anti-Ruddlesden-Popper Ba4Sb2O: theory against experiment

Lattice constant c: calculated: PBEsol 18.1 Å; PBE 18.42 Å; r2SCAN 18.36 Å | lab: 17.946 Å (diffraction)
Volume: calculated: MACE-MPA-0 (machine-learned potential) 37.18 Å³/atom; MACE-MPA-0+D3(BJ) (machine-learned potential) 35.79 Å³/atom; RPBE 37.94 Å³/atom; PBEsol 35.2 Å³/atom; LDA 33.96 Å³/atom; SCAN 36.34 Å³/atom; PBE+D3(BJ) 35.43 Å³/atom; SevenNet-l3i5 (machine-learned potential) 37.52 Å³/atom; PET-OMat-S+D3(BJ) (machine-learned potential) 36.12 Å³/atom; r2SCAN+rVV10 35.87 Å³/atom; PBE 36.76 Å³/atom; HSE06 36.31 Å³/atom; r2SCAN 36.5 Å³/atom | lab: 33.55 Å³/atom (diffraction)
Lattice constant a: calculated: r2SCAN 5.275 Å; PBE 5.285 Å; PBEsol 5.251 Å | lab: 5.116 Å (diffraction)